compound & space group & system & experiment & functional & remark & V/N [Å^3/atom] \\
\hline
YTe & #187 & - & YTe (Fm-3m): volume = 28.30 Å³/atom (diffraction) & revPBE & - & 30.1 \\
Cu3IBr2 & #164 & - & - & GFN1-xTB (tight binding) & - & 21.5 \\
ScYGa2O6 & R32 & at 4.5 GPa & - & MACE-MPA-0 (machine-learned potential) & - & 10.7 \\
GaNa2BC2 & #187 & - & - & PBEsol & doubtful & 12.4 \\
TiO2 & #62 & - & TiO2 (P42/mnm): volume = 10.41 Å³/atom (diffraction) & Buckingham (force field) & doubtful: it relaxed to a cell whose proportions differ from the given one's by over 8% & 17.2 \\
face-centered cubic Sn & - & - & Sn (I41/amd): volume = 27.05 Å³/atom (diffraction) & GFN1-xTB (tight binding) & - & 20.2 \\
CoP & #62 & - & volume = 11.66 Å³/atom (diffraction) & PBEsol & - & 11.1 \\
AlCuTe2 & #156 & -2% (0001) biaxial strain & - & PET-OMAD-S (machine-learned potential) & - & 26.4 \\
TaZrTi2Si4 & Pmmm & - & - & PBEsol & - & 15.4 \\
ZrHfO4 & #166 & - & - & SevenNet-0 (machine-learned potential) & - & 11.1 \\
SnHf2Se4Te2 & #156 & - & - & rev-vdW-DF2 & - & 26.9 \\
B2AlSb3 & #44 & - & - & SevenNet-l3i5 (machine-learned potential) & - & 21.9 \\
Al4LiAu & #66 & - & - & PBEsol & - & 16.1 \\
SnGe3O8 & #71 & -0.8% [010] uniaxial strain & - & rigid-ion Morse (force field) & - & 10.0 \\
HfZrSiPd & Pm & - & - & PBEsol & - & 17.9 \\
SiSn & #166 & - & - & GFN1-xTB (tight binding) & - & 27.3 \\
Ti2CN & Cmmm & - & - & MACE-MPA-0 (machine-learned potential) & - & 9.8 \\
NbVTl6O8 & #38 & -0.8% (001) biaxial strain & - & PET-OMAD-S (machine-learned potential) & - & 19.1 \\
AlInN2 & #156 & -0.5% (0001) biaxial strain & - & PBEsol & - & 12.8 \\
InCu2ScO4 & #164 & - & - & SevenNet-l3i5 (machine-learned potential) & - & 13.6 \\
HgCdTe2 & #115 & under 4 GPa pressure & - & PBEsol & - & 31.8 \\
Ti3ZrSr4O12 & #47 & - & - & rigid-ion Morse (force field) & - & 12.7 \\
ZrHfCN & #123 & under 3 GPa pressure & - & PET-MAD-S 1.6 (machine-learned potential) & - & 12.2 \\
SrCuOTe & Cmcm & - & - & MACE-MPA-0 (machine-learned potential) & doubtful: it relaxed to a cell whose proportions differ from the given one's by over 8% & 25.7 \\
CuLaSTe & #14 & +1.5% (010) biaxial strain & unstrained CuLaSTe (P21/c): volume = 23.46 Å³/atom (153 K, diffraction) & PBEsol & - & 23.1 \\
GeHgSTe & #123 & - & - & PBE & - & 25.1 \\
NiCoFe & #10 & -1.6% [001] uniaxial strain & - & PBE & - & 11.1 \\
Al2Y & #227 & - & - & r2SCAN & - & 20.2 \\
Hf3Ni3GeSi2 & P-62m & at 12 GPa & - & PBEsol & - & 13.8 \\
SnZrMg2O6 & #225 & - & - & PBEsol & - & 13.1 \\
MoW3Se2Te6 & #6 & +0.5% (001) biaxial strain & - & PBE+D3(BJ) & - & 23.6 \\
LiF & #225 & under 5 GPa pressure & LiF (Fm-3m) at ambient pressure: volume = 8.17 Å³/atom (diffraction) & MACE-MPA-0 (machine-learned potential) & - & 8.1 \\